Relaxed structures from a DFT study of interstitial Fe in Pb2ZrTiO6 (R3m)

They can include metastable forms and reference structures, such as a clean host or a free molecule. Learned potentials proposed many of the starting structures, and made any amorphous part.

A periodic cell (FeO78Pb26Ti13Zr13, charge +6, atomic moments summing to 2 μB), relaxed in r2SCAN:
131
Lattice="11.4679 -3.3105 4.7477 8.6009 1.6552 -9.4954 2.867 8.2762 9.4954" pbc="T T T"
O 9.87 2.557 -7.603
Ti 8.616 1.635 -6.258
O 7.211 0.729 -5.305
O 12.949 0.746 -5.28
O 10.064 0.928 -5.287
O 8.354 3.322 -5.315
Pb 11.623 3.256 -4.822
Zr 17.216 0.007 -3.859
Zr 8.751 4.881 -3.947
Zr 11.501 0.002 -3.835
O 18.623 -1.039 -2.863
O 15.6 -0.787 -2.889
O 11.592 1.773 -2.86
O 5.753 1.891 -2.936
O 12.739 4.249 -2.856
O 12.901 -0.986 -2.807
O 17.342 1.708 -2.779
O 10.049 3.944 -2.824
Pb 14.43 1.714 -2.573
Pb 8.738 1.552 -2.465
Pb 11.574 6.585 -2.451
Ti 14.325 -1.685 -1.518
Ti 5.752 3.175 -1.514
Ti 11.45 3.322 -1.501
Ti 17.155 3.358 -1.477
O 2.661 0.032 -0.563
O 4.393 2.327 -0.554
O 15.785 2.385 -0.562
O 12.95 2.633 -0.563
O 16.949 5.002 -0.579
O 14.259 -0.078 -0.508
O 8.479 0.007 -0.52
O 10.104 2.345 -0.549
O 7.195 2.616 -0.544
O 11.296 4.968 -0.547
O 12.967 7.305 -0.543
O 10.086 7.575 -0.511
O 18.596 2.685 -0.408
Pb 17.318 0.11 -0.178
Pb 14.375 5.053 -0.154
Pb 11.358 -0.058 -0.093
Pb 8.688 4.98 -0.058
Pb 5.776 -0.039 -0.044
Zr 14.182 1.576 0.678
Zr 2.887 1.632 0.882
Zr 8.59 1.681 0.888
Zr 11.469 6.619 0.9
Zr 17.126 6.629 0.89
O 12.68 0.879 1.823
O 2.93 3.442 1.848
O 18.578 5.483 1.817
O 11.614 -1.588 1.946
O 4.282 0.621 1.911
O 10.008 0.637 1.93
O 6.997 0.895 1.905
O 18.428 1.036 1.869
O 8.712 3.417 1.881
O 20.162 3.36 1.879
O 12.878 5.528 1.912
O 7.136 5.607 1.898
O 15.54 5.831 1.876
O 9.861 5.865 1.893
O 11.602 8.36 1.912
O 14.479 3.252 2.005
Pb 17.935 3.347 2.001
O 15.664 0.945 2.099
Pb 14.281 -1.678 2.301
Pb 8.582 -1.569 2.287
Pb 5.806 3.319 2.285
Pb 11.436 3.31 2.303
Pb 8.643 8.317 2.284
Pb 14.372 8.395 2.305
Fe 15.676 2.466 3.079
Ti 11.422 -0.006 3.201
Ti 14.211 5.075 3.223
Ti 5.752 0.011 3.26
Ti 8.587 4.997 3.253
Ti 20.179 5.024 3.273
O 15.744 3.985 4.066
O 18.676 3.971 4.11
O 10.117 -0.93 4.219
O 7.222 -0.697 4.226
O 13.016 -0.604 4.204
O 5.569 1.647 4.21
O 11.456 1.64 4.228
O 16.918 1.671 4.153
O 7.216 4.013 4.178
O 12.938 4.043 4.222
O 4.335 4.24 4.198
O 10.057 4.199 4.177
O 8.489 6.597 4.241
O 19.887 6.619 4.169
O 14.237 6.582 4.253
Pb 11.486 -3.303 4.718
Pb 8.585 1.695 4.717
Pb 5.781 6.688 4.685
Pb 11.424 6.745 4.739
Pb 17.25 6.676 4.691
Pb 13.873 1.536 4.869
Zr 17.199 3.296 5.642
Zr 5.745 3.352 5.622
Zr 11.367 3.419 5.634
Zr 8.575 8.328 5.614
O 7.139 2.244 6.605
O 12.822 2.315 6.643
O 15.555 2.582 6.642
O 17.23 5.059 6.564
O 9.852 2.535 6.657
O 5.875 5.059 6.685
O 11.522 5.108 6.683
O 4.3 7.262 6.651
O 10.01 7.369 6.675
O 6.998 7.547 6.651
O 12.723 7.572 6.666
Pb 11.417 0.039 7.009
Pb 14.394 4.966 7.031
Pb 8.587 5.092 7.057
Ti 14.386 1.678 8.022
Ti 5.711 6.647 8.001
Ti 11.443 6.617 8.041
O 12.936 0.742 8.919
O 15.816 5.646 8.944
O 18.659 5.801 8.878
O 14.156 3.306 8.95
O 10.054 5.72 8.982
O 7.191 5.939 8.978
O 12.923 5.902 8.981
Pb 11.583 3.349 9.332
Zr 14.339 4.958 10.389
O 12.698 4.186 11.376
O 8.746 6.681 11.438

A periodic cell (FeO78Pb26Ti13Zr13, charge +5, atomic moments summing to 2.9 μB), relaxed in r2SCAN:
131
Lattice="11.4679 -3.3105 4.7477 8.6009 1.6552 -9.4954 2.867 8.2762 9.4954" pbc="T T T"
O 9.992 2.393 -7.57
Ti 8.579 1.695 -6.227
O 10.029 0.825 -5.292
O 12.9 0.785 -5.317
O 15.72 0.752 -5.301
O 7.157 0.861 -5.296
O 8.624 3.316 -5.273
Pb 11.398 3.364 -4.792
Zr 11.432 -0.001 -3.885
Zr 8.601 4.978 -3.855
Zr 17.154 0.065 -3.848
O 13.024 -0.843 -2.869
O 18.731 -0.834 -2.857
O 5.788 1.76 -2.851
O 11.557 1.753 -2.873
O 17.19 1.79 -2.851
O 15.742 -0.939 -2.829
O 7.107 4.123 -2.801
O 10.157 4.103 -2.836
O 12.892 4.065 -2.771
Pb 14.095 1.749 -2.607
Pb 8.489 1.635 -2.464
Pb 11.369 6.827 -2.514
Ti 14.309 -1.664 -1.498
Ti 5.725 3.293 -1.527
Ti 11.434 3.323 -1.502
Ti 17.211 3.321 -1.526
O 12.901 2.409 -0.574
O 4.246 2.537 -0.572
O 7.151 2.457 -0.555
O 18.668 2.486 -0.58
O 10.022 7.376 -0.56
O 12.922 7.355 -0.577
O 14.334 -0.058 -0.52
O 2.903 -0.029 -0.534
O 8.669 -0.014 -0.537
O 10.087 2.401 -0.534
O 15.805 2.587 -0.523
O 11.472 4.832 -0.371
Pb 11.275 0.12 -0.223
Pb 8.531 5.145 -0.157
Pb 14.163 5.104 -0.192
Pb 17.272 -0.037 -0.054
Pb 5.648 -0.058 -0.047
Zr 14.459 1.602 0.648
Zr 2.82 1.642 0.844
Zr 17.159 6.581 0.845
Zr 8.526 1.611 0.86
Zr 11.493 6.728 0.87
O 15.895 0.761 1.828
O 8.703 3.407 1.838
O 11.572 -1.486 1.859
O 4.355 0.715 1.882
O 7.083 0.744 1.928
O 10.173 0.815 1.87
O 2.962 3.408 1.867
O 20.083 3.43 1.861
Pb 10.941 3.66 1.887
O 15.704 5.584 1.867
O 7.298 5.749 1.873
O 10.003 5.707 1.883
O 12.999 5.711 1.877
O 18.769 5.806 1.888
O 11.474 8.4 1.917
O 14.221 3.214 2.037
O 12.954 0.946 2.057
Pb 8.338 -1.689 2.254
Pb 14.294 -1.617 2.299
Pb 17.192 3.273 2.306
Pb 5.691 3.354 2.327
Pb 8.549 8.466 2.292
Pb 14.264 8.481 2.271
Fe 12.975 2.426 3.074
Ti 11.366 -0.11 3.173
Ti 20.074 5.018 3.236
Ti 14.415 5.075 3.192
Ti 5.688 0.022 3.251
Ti 8.532 5.045 3.274
O 11.683 1.687 4.111
O 12.963 3.94 4.089
O 10.06 4.117 4.131
O 12.851 -0.911 4.188
O 10.044 -0.795 4.219
O 5.734 1.618 4.237
O 17.094 1.635 4.22
O 4.303 4.12 4.197
O 7.18 4.11 4.16
O 15.767 4.116 4.201
O 18.67 4.056 4.157
O 8.661 6.606 4.244
O 14.317 6.553 4.246
O 20.099 6.601 4.224
Pb 11.386 -3.189 4.707
Pb 8.54 1.751 4.689
Pb 5.631 6.705 4.675
Pb 11.384 6.711 4.681
Pb 17.192 6.732 4.712
Pb 14.686 1.56 4.927
Zr 5.698 3.348 5.635
Zr 11.466 3.349 5.613
Zr 17.248 3.404 5.619
Zr 8.56 8.275 5.638
O 10.043 2.359 6.58
O 7.327 2.538 6.611
O 13.068 2.451 6.604
O 5.787 5.074 6.642
O 11.537 5.081 6.6
O 4.368 7.387 6.645
O 10.177 7.463 6.63
O 15.784 2.391 6.671
O 17.24 5.076 6.655
O 7.091 7.405 6.687
O 12.876 7.4 6.697
Pb 11.395 0.075 7.037
Pb 8.471 4.948 7.027
Pb 14.255 5.051 7.025
Ti 5.716 6.648 7.963
Ti 11.422 6.609 7.986
Ti 14.301 1.698 8.053
O 12.925 0.814 8.936
O 8.74 3.328 8.899
O 7.14 5.729 8.945
O 15.791 5.734 8.929
O 10.031 5.824 8.947
O 12.903 5.778 8.939
O 14.38 3.292 8.996
O 18.642 5.771 8.955
Pb 11.376 3.306 9.42
Zr 14.297 5.029 10.353
O 12.9 4.046 11.443
O 8.648 6.677 11.364

A periodic cell (FeO78Pb26Ti13Zr13, charge +2, atomic moments summing to 2 μB), relaxed in r2SCAN:
131
Lattice="11.4679 -3.3105 4.7477 8.6009 1.6552 -9.4954 2.867 8.2762 9.4954" pbc="T T T"
O 9.988 2.413 -7.644
Ti 8.661 1.662 -6.267
O 8.645 3.321 -5.35
O 7.197 0.847 -5.331
O 10.065 0.826 -5.323
O 12.927 0.843 -5.341
O 15.789 0.793 -5.324
Pb 11.524 3.31 -4.78
Zr 8.629 4.976 -3.962
Zr 11.543 -0.011 -3.9
Zr 17.268 0.028 -3.884
O 13.039 -0.871 -2.876
O 15.735 -0.856 -2.882
O 18.759 -0.873 -2.887
O 11.456 1.761 -2.893
O 17.216 1.771 -2.881
O 7.143 4.065 -2.889
O 10.122 4.102 -2.87
O 12.857 4.078 -2.885
O 5.77 1.739 -2.844
Pb 11.784 6.724 -2.56
Pb 14.474 1.626 -2.459
Pb 8.815 1.701 -2.512
Ti 5.725 3.289 -1.61
Ti 14.399 -1.649 -1.496
Ti 11.605 3.289 -1.537
Ti 17.242 3.333 -1.514
Pb 9.148 5.249 -0.738
O 2.933 0.016 -0.601
O 8.613 0.038 -0.611
O 14.401 0.016 -0.575
O 4.317 2.506 -0.605
O 10.089 2.504 -0.603
O 12.956 2.457 -0.58
O 15.808 2.499 -0.578
O 18.652 2.466 -0.593
O 11.551 4.969 -0.588
O 17.262 4.975 -0.574
O 10.066 7.474 -0.571
O 12.953 7.486 -0.573
O 7.175 2.57 -0.468
Pb 11.589 -0.003 -0.063
Pb 17.279 0.003 -0.096
Pb 14.42 4.989 -0.056
Pb 5.803 0.03 -0.046
Fe 7.17 4.125 0.657
Zr 2.865 1.645 0.823
Zr 8.689 1.637 0.832
Zr 14.403 1.68 0.874
Zr 11.542 6.646 0.889
O 8.484 3.421 1.835
O 7.269 5.649 1.793
O 11.486 -1.544 1.869
O 7.169 0.709 1.86
O 4.438 0.837 1.856
O 10.172 0.798 1.87
O 12.887 0.75 1.856
O 15.915 0.79 1.885
O 2.909 3.4 1.871
O 14.322 3.424 1.862
O 20.046 3.375 1.905
O 10.043 5.717 1.871
O 15.763 5.708 1.864
O 18.744 5.725 1.86
O 13.061 5.77 1.866
O 11.477 8.389 1.875
Pb 17.371 3.467 2.246
Pb 8.717 -1.558 2.274
Pb 14.358 -1.629 2.275
Pb 11.562 3.42 2.262
Pb 8.704 8.323 2.275
Pb 14.42 8.287 2.295
Pb 5.369 3.13 2.396
Ti 5.81 -0.031 3.23
Ti 11.523 0.045 3.23
Ti 8.642 4.982 3.198
Ti 14.4 4.971 3.229
Ti 20.127 5.053 3.214
O 10.037 4.096 4.134
O 12.926 4.166 4.148
O 8.594 6.65 4.103
O 10.057 -0.777 4.156
O 12.927 -0.834 4.166
O 5.753 1.624 4.213
O 11.533 1.667 4.167
O 15.797 4.104 4.171
O 4.248 4.163 4.245
O 7.199 4.218 4.235
O 18.661 4.204 4.155
O 14.4 6.626 4.163
O 20.133 6.656 4.157
O 17.324 1.607 4.26
Pb 8.69 1.697 4.681
Pb 14.369 1.686 4.701
Pb 5.854 6.579 4.66
Pb 11.535 6.655 4.687
Pb 17.297 6.653 4.703
Zr 5.831 3.305 5.607
Zr 11.508 3.338 5.59
Zr 17.217 3.364 5.6
Zr 8.653 8.28 5.603
O 9.998 2.433 6.6
O 13.015 2.427 6.586
O 7.304 2.453 6.638
O 15.706 2.463 6.624
O 5.681 5.049 6.64
O 11.513 5.07 6.616
O 17.263 5.067 6.648
O 4.397 7.38 6.622
O 7.123 7.352 6.578
O 10.146 7.357 6.584
O 12.856 7.421 6.598
Pb 11.518 0.052 6.998
Pb 8.694 4.988 7.026
Pb 14.378 5.031 7.048
Ti 14.337 1.725 7.982
Ti 5.811 6.644 7.984
Ti 11.508 6.648 7.97
O 12.882 0.886 8.88
O 14.32 3.349 8.91
O 7.213 5.784 8.906
O 10.08 5.815 8.92
O 12.934 5.821 8.909
O 15.796 5.835 8.926
O 18.689 5.829 8.935
Pb 11.54 3.358 9.418
Zr 8.653 4.994 10.344
Zr 14.385 4.993 10.358
O 12.834 4.098 11.338
O 8.577 6.732 11.362
Pb 14.367 4.963 14.182

A periodic cell (FeO36Pb12Ti6Zr6, charge +4, atomic moments summing to 3.8 μB), relaxed in r2SCAN with forces of up to 0.13 eV/Å left:
61
Lattice="5.7339 -6.621 -4.7477 -2.867 8.2762 -4.7477 5.7339 6.621 4.7477" pbc="T T T"
O 3.013 0.062 -7.57
O 1.639 2.46 -7.56
O 4.348 2.451 -7.447
Pb 2.891 4.67 -7.28
Ti 2.866 1.526 -6.251
O 5.622 -1.663 -5.307
O 3.008 3.307 -5.276
O 1.483 5.816 -5.253
O 4.328 0.876 -5.197
O 4.327 5.855 -5.225
O 7.237 5.866 -5.235
Pb 5.498 3.104 -5.101
Pb 3.075 -1.852 -4.964
Zr 5.833 -0.051 -3.997
Zr 8.553 4.822 -3.852
Zr 2.81 4.866 -3.842
O 1.677 9.147 -2.948
O 4.186 9.168 -2.949
O 3.014 -3.234 -2.838
O 4.3 -0.792 -2.758
O 5.663 1.727 -2.816
O 1.361 4.07 -2.76
O 4.45 4.117 -2.837
O 3.018 6.646 -2.762
O 7.241 -0.843 -2.736
Pb 2.974 1.315 -2.658
O 7.236 4.018 -2.588
Pb -0.144 6.378 -2.631
Pb 5.479 6.471 -2.577
Pb 8.82 1.46 -2.546
Ti 5.76 3.296 -1.722
Ti 2.822 -1.777 -1.578
Ti 0.087 3.23 -1.554
Ti 8.561 -1.701 -1.525
Ti 2.863 8.2 -1.502
Pb 5.614 -0.58 -0.751
O 2.918 -0.037 -0.553
O 8.766 -0.005 -0.556
O 9.95 2.575 -0.584
O 5.576 4.972 -0.574
O 4.366 7.549 -0.555
O 1.411 2.496 -0.463
O 1.469 7.504 -0.535
O 2.951 9.926 -0.542
O 4.315 12.424 -0.521
O 7.254 7.48 -0.441
O 4.506 2.403 -0.334
O 7.043 2.407 -0.329
Pb 3.054 4.833 -0.087
Pb 5.57 9.808 -0.142
Pb 2.855 14.693 -0.104
Fe 5.798 1.635 0.72
Zr 2.78 1.562 0.787
Zr 8.77 1.589 0.82
Zr 5.82 6.563 0.77
O 2.952 3.378 1.945
O 4.267 5.729 1.89
O 5.628 8.338 1.915
O 4.452 10.782 1.859
O 7.257 5.725 1.952
Pb 5.609 3.652 2.449

A periodic cell (FeO78Pb26Ti13Zr13, atomic moments summing to 2.1 μB), relaxed in r2SCAN with forces of up to 0.11 eV/Å left:
131
Lattice="11.4679 -3.3105 4.7477 8.6009 1.6552 -9.4954 2.867 8.2762 9.4954" pbc="T T T"
O 9.911 2.513 -7.611
Ti 8.593 1.642 -6.26
O 7.197 0.725 -5.341
O 12.949 0.755 -5.322
O 10.074 0.878 -5.332
O 8.506 3.289 -5.324
Pb 11.509 3.31 -4.799
Zr 11.449 -0.01 -3.872
Zr 17.193 0.001 -3.863
Zr 8.611 4.954 -3.909
O 18.68 -0.952 -2.876
O 12.943 -0.939 -2.874
O 15.633 -0.81 -2.883
O 5.837 1.731 -2.877
O 11.61 1.751 -2.917
O 17.311 1.757 -2.875
O 7.067 4.116 -2.885
O 12.779 4.192 -2.89
O 10.053 3.986 -2.847
Pb 14.283 1.648 -2.473
Pb 8.544 1.672 -2.462
Pb 11.459 6.719 -2.457
Ti 11.472 3.285 -1.55
Ti 14.331 -1.672 -1.501
Ti 5.674 3.274 -1.536
Ti 17.2 3.295 -1.505
O 2.771 -0.016 -0.569
O 8.427 -0.037 -0.554
O 14.268 -0.005 -0.587
O 10.086 2.245 -0.592
O 4.324 2.39 -0.582
O 15.83 2.409 -0.553
O 12.972 2.511 -0.598
O 18.689 2.541 -0.582
O 7.196 2.561 -0.587
O 17.139 4.949 -0.577
Pb 8.159 5.175 -0.556
O 12.931 7.376 -0.587
O 10.054 7.508 -0.565
O 11.467 4.965 -0.503
Pb 17.232 -0.028 -0.069
Pb 5.739 -0.007 -0.041
Pb 11.452 0.014 -0.048
Pb 14.308 4.979 -0.049
Fe 10.191 4.015 0.556
Zr 14.36 1.609 0.822
Zr 2.868 1.645 0.878
Zr 8.598 1.643 0.852
Zr 11.446 6.62 0.892
O 15.824 0.672 1.85
O 8.799 3.425 1.843
O 7.196 5.656 1.805
O 18.697 5.661 1.845
O 11.566 -1.592 1.907
O 10.043 0.635 1.876
O 4.322 0.662 1.877
O 12.765 0.839 1.859
O 7.023 0.878 1.881
O 2.949 3.408 1.859
O 14.365 3.371 1.881
O 20.147 3.367 1.903
O 13.007 5.734 1.885
O 15.705 5.728 1.873
O 11.583 8.402 1.853
O 9.935 5.954 2.045
Pb 14.29 -1.725 2.292
Pb 8.583 -1.581 2.293
Pb 5.772 3.385 2.285
Pb 17.073 3.424 2.254
Pb 8.596 8.212 2.288
Pb 14.306 8.336 2.295
Pb 11.839 3.137 2.386
Ti 5.725 0.018 3.246
Ti 8.663 4.958 3.2
Ti 20.071 5.029 3.221
Ti 11.456 -0.054 3.261
Ti 14.344 5.025 3.257
O 7.203 4.038 4.111
O 10.069 -0.907 4.191
O 7.214 -0.755 4.165
O 12.936 -0.797 4.177
O 5.628 1.644 4.187
O 11.413 1.597 4.232
O 17.089 1.644 4.156
O 18.638 4.148 4.166
O 4.351 4.212 4.156
O 15.813 4.204 4.162
O 8.424 6.61 4.188
O 14.316 6.642 4.178
O 20.014 6.644 4.16
O 12.988 4.139 4.26
O 10.044 4.223 4.251
Pb 14.339 1.625 4.734
Pb 8.608 1.681 4.7
Pb 5.769 6.601 4.685
Pb 11.434 6.587 4.699
Pb 17.192 6.676 4.706
Zr 5.741 3.312 5.604
Zr 11.46 3.307 5.637
Zr 17.165 3.346 5.636
Zr 8.582 8.252 5.611
O 12.937 2.348 6.64
O 7.219 2.363 6.611
O 9.907 2.513 6.634
O 15.627 2.502 6.616
O 11.575 5.046 6.648
O 5.851 5.074 6.597
O 17.264 5.07 6.644
O 4.323 7.303 6.626
O 10.064 7.285 6.594
O 7.012 7.502 6.634
O 12.772 7.467 6.647
Pb 11.464 -0.011 7.023
Pb 8.601 4.921 7.033
Pb 14.287 4.973 7.053
Ti 14.33 1.656 7.999
Ti 5.732 6.604 7.993
Ti 11.449 6.617 7.991
O 12.953 0.74 8.929
O 14.245 3.305 8.919
O 10.058 5.689 8.902
O 15.794 5.74 8.936
O 7.189 5.834 8.935
O 12.917 5.854 8.941
O 18.664 5.868 8.938
Pb 11.451 3.307 9.437
Zr 8.607 4.975 10.35
Zr 14.338 4.968 10.357
O 12.795 4.104 11.358
O 8.719 6.711 11.358
Pb 14.331 4.96 14.197

A periodic cell (FeO36Pb12Ti6Zr6, atomic moments summing to 2.1 μB), relaxed in r2SCAN:
61
Lattice="5.7339 -6.621 -4.7477 -2.867 8.2762 -4.7477 5.7339 6.621 4.7477" pbc="T T T"
O 4.227 2.459 -7.512
Ti 2.844 1.602 -6.252
O 1.581 5.896 -5.373
O 7.19 5.758 -5.288
O 4.262 0.779 -5.223
O 2.803 3.194 -5.167
O 4.398 5.582 -5.247
O 5.54 -1.815 -5.031
Pb 3.076 -1.626 -4.924
Pb 5.639 3.418 -4.783
Zr 2.769 4.936 -3.912
Zr 5.774 -0.017 -3.83
Fe -0.076 4.868 -3.79
Zr 8.575 4.977 -3.84
O 2.997 6.73 -2.896
O 4.05 -0.72 -2.831
O 5.617 1.743 -2.8
O 4.297 4.088 -2.813
O 6.962 4.152 -2.804
O 8.641 6.686 -2.778
O 1.339 4.154 -2.656
O 1.468 9.034 -2.74
O 7.201 9.005 -2.73
O 4.19 9.166 -2.746
O 7.045 -0.978 -2.643
Pb 8.866 1.66 -2.583
Pb 5.932 -3.256 -2.535
Pb 3.046 1.708 -2.542
Pb 5.554 6.414 -2.518
Pb -0.037 7.086 -2.415
Ti 8.652 -1.682 -1.457
Ti 2.936 -1.633 -1.51
Ti -0.021 3.331 -1.513
Ti 5.798 3.254 -1.481
Ti 2.839 8.277 -1.472
Pb 5.769 9.43 -0.598
O 10.054 2.235 -0.518
O 1.358 2.347 -0.48
O 4.269 2.435 -0.545
O 7.119 2.474 -0.472
O 5.554 4.897 -0.456
O 1.478 7.327 -0.467
O 4.27 7.376 -0.527
O 2.782 -0.093 -0.402
O 8.424 -0.138 -0.38
O 7.203 7.324 -0.433
O 2.868 9.831 -0.413
O 4.439 12.245 -0.392
Pb 0.181 0.141 -0.153
Pb 5.873 -0.05 -0.093
Pb 2.999 4.992 -0.102
Zr 8.665 1.622 0.847
Zr 2.91 1.709 0.836
Zr 5.792 6.531 0.926
O 2.824 3.433 1.875
O 8.58 3.385 1.913
O 4.068 5.846 1.931
O 5.604 8.328 1.883
O 7.055 5.625 2.149
O 4.141 10.627 2.191
Pb 5.99 3.236 2.278

A periodic cell (FeO36Pb12Ti6Zr6, charge +1, atomic moments summing to 2.9 μB), relaxed in r2SCAN with forces of up to 0.12 eV/Å left:
61
Lattice="5.7339 -6.621 -4.7477 -2.867 8.2762 -4.7477 5.7339 6.621 4.7477" pbc="T T T"
O 2.982 0.125 -7.573
O 4.211 2.526 -7.603
Pb 3.037 4.73 -7.279
Ti 2.857 1.602 -6.228
O 5.742 -1.65 -5.277
O 4.372 0.878 -5.31
O 2.967 3.314 -5.293
O 1.437 5.815 -5.259
O 4.327 5.786 -5.312
O 7.154 5.842 -5.233
Pb 5.71 3.262 -4.828
Zr 5.745 0.012 -3.929
Zr 2.829 4.867 -3.854
Zr 8.576 4.965 -3.828
O 5.772 1.771 -2.856
O 4.445 4.158 -2.863
O 3.007 6.711 -2.916
O 4.208 -0.76 -2.8
O 7.252 -0.813 -2.82
O 1.37 4.114 -2.77
O 7.137 4.088 -2.798
O 1.558 9.116 -2.811
O 7.291 9.076 -2.81
O 4.243 9.153 -2.81
Pb 5.483 6.571 -2.567
Pb 2.822 1.503 -2.482
Pb 8.561 1.656 -2.461
Pb -0.048 6.501 -2.486
Ti 2.911 -1.692 -1.518
Ti 8.629 -1.64 -1.521
Ti 0.005 3.281 -1.496
Ti 5.745 3.359 -1.543
Ti 2.845 8.33 -1.533
Pb 5.796 -0.544 -0.553
O 2.839 0.016 -0.558
O 1.499 7.436 -0.555
O 4.353 7.487 -0.594
O 8.554 0.006 -0.544
O 1.403 2.473 -0.524
O 4.284 2.527 -0.535
O 7.218 2.549 -0.508
O 10.042 2.489 -0.542
O 5.74 4.99 -0.548
O 4.354 12.452 -0.486
O 7.27 7.458 -0.446
O 2.951 9.897 -0.45
Pb 2.81 4.927 -0.076
Pb 8.573 4.925 -0.062
Pb 5.555 9.921 -0.102
Pb 0.082 0.025 -0.01
Fe 5.755 1.81 0.661
Zr 2.907 1.637 0.849
Zr 5.714 6.686 0.796
Zr 8.659 1.647 0.889
O 2.8 3.432 1.87
O 8.627 3.455 1.891
O 4.246 5.739 1.911
O 7.209 5.762 1.914
O 5.705 8.409 1.873
O 4.418 10.784 1.917
Pb 5.773 3.798 2.418

A periodic cell (FeO36Pb12Ti6Zr6, charge +3, atomic moments summing to 2.9 μB), relaxed in r2SCAN with forces of up to 0.12 eV/Å left:
61
Lattice="5.7339 -6.621 -4.7477 -2.867 8.2762 -4.7477 5.7339 6.621 4.7477" pbc="T T T"
O 4.145 2.538 -7.568
Ti 2.93 1.639 -6.267
O 2.974 3.337 -5.271
O 5.586 -1.632 -5.229
O 4.294 0.891 -5.243
O 1.406 5.836 -5.249
O 7.146 5.899 -5.218
O 4.343 5.871 -5.139
Pb 3.011 -1.694 -4.865
Pb 5.572 3.121 -4.855
Pb -0.149 3.619 -4.583
Zr 2.768 4.94 -3.899
Zr 8.49 4.941 -3.891
Zr 5.791 -0.052 -3.831
Pb 5.58 6.038 -2.889
O 4.114 -0.755 -2.818
O 5.591 1.753 -2.794
O 4.342 4.138 -2.835
O 7.015 4.14 -2.753
O 2.912 6.714 -2.793
O 8.7 6.756 -2.834
O 1.561 9.114 -2.751
O 1.29 4.152 -2.75
O 7.048 9.043 -2.651
O 4.345 9.09 -2.725
O 7.088 -0.923 -2.649
Pb 8.796 1.527 -2.595
Pb 5.948 -3.388 -2.505
Pb 2.976 1.509 -2.494
Pb -0.176 6.466 -2.46
Fe 5.726 8.323 -1.627
Ti 2.901 -1.676 -1.543
Ti 8.644 -1.654 -1.549
Ti 2.737 8.248 -1.534
Ti 5.72 3.223 -1.44
Ti 0.046 3.254 -1.432
O 8.532 0.058 -0.562
O 4.423 7.598 -0.589
O 2.755 0.019 -0.502
O 4.171 2.55 -0.527
O 9.957 2.592 -0.522
O 5.557 4.945 -0.496
O 7.116 7.539 -0.525
O 2.914 9.952 -0.484
O 4.316 12.427 -0.487
O 1.351 2.522 -0.415
O 7.013 2.476 -0.38
O 1.497 7.474 -0.401
Pb 0.218 -0.158 -0.189
Pb 5.945 -0.189 -0.192
Pb 3.018 4.804 -0.177
Zr 8.622 1.709 0.74
Zr 2.917 1.602 0.898
Zr 5.774 6.574 0.866
O 2.798 3.419 1.941
O 8.533 3.465 1.884
O 4.087 5.878 1.869
O 7.143 5.782 2.023
O 5.567 8.396 1.963
O 4.357 10.861 1.95
Pb 5.92 3.185 2.275

A periodic cell (FeO36Pb12Ti6Zr6, charge +6, net moment 2 μB), relaxed in HSE06:
61
Lattice="5.7339 -6.621 -4.7477 -2.867 8.2762 -4.7477 5.7339 6.621 4.7477" pbc="T T T"
O 2.94 0.265 -7.631
O 4.093 2.79 -7.581
Fe 1.335 4.109 -6.412
Ti 2.887 1.52 -6.205
O 1.433 5.627 -5.44
O 4.367 5.585 -5.355
O 5.538 -1.651 -5.286
O 2.528 3.305 -5.313
O 7.237 5.865 -5.341
O 4.314 0.969 -5.246
Pb 2.974 -1.633 -4.856
Pb 5.814 3.347 -4.802
Zr 2.866 4.941 -3.86
Zr 8.535 5.126 -3.865
Zr 5.7 0.017 -3.841
O 7.072 -1.164 -2.863
O 4.255 3.885 -2.903
O 1.202 4.206 -2.859
O 6.996 4.24 -2.86
O 4.111 9.122 -2.948
O 4.068 -0.746 -2.828
O 5.869 1.724 -2.818
O 2.94 6.669 -2.847
O 1.464 8.967 -2.745
Pb 6.527 -3.265 -2.626
Pb 2.989 1.778 -2.551
Pb 8.578 1.778 -2.585
O 7.05 9.22 -2.639
Pb 0.168 6.535 -2.447
Pb 5.688 6.669 -2.418
Ti 8.79 -1.596 -1.538
Ti 2.785 -1.54 -1.539
Ti 5.752 3.341 -1.525
Ti 2.83 8.287 -1.506
Ti 0.007 3.338 -1.408
O 4.343 2.392 -0.586
O 10.067 2.378 -0.558
O 5.509 5 -0.594
O 8.427 -0.065 -0.545
O 1.395 2.563 -0.471
O 7.178 2.648 -0.538
O 7.298 7.244 -0.515
O 1.548 7.319 -0.504
O 4.446 7.673 -0.548
O 2.878 9.891 -0.472
O 4.406 12.206 -0.519
O 2.698 -0.093 -0.425
Pb 2.97 5.004 -0.17
Pb 5.86 -0.106 -0.102
Pb 0.146 0.266 -0.107
Pb 5.277 9.834 0.222
Zr 8.494 1.605 0.678
Zr 3.069 1.604 0.809
Zr 5.776 6.574 0.868
O 2.963 3.394 1.848
O 5.75 8.387 1.843
O 4.1 5.867 1.862
O 4.194 10.619 1.937
O 8.767 3.26 1.989
O 7.125 5.535 1.982
Pb 5.867 3.231 2.309
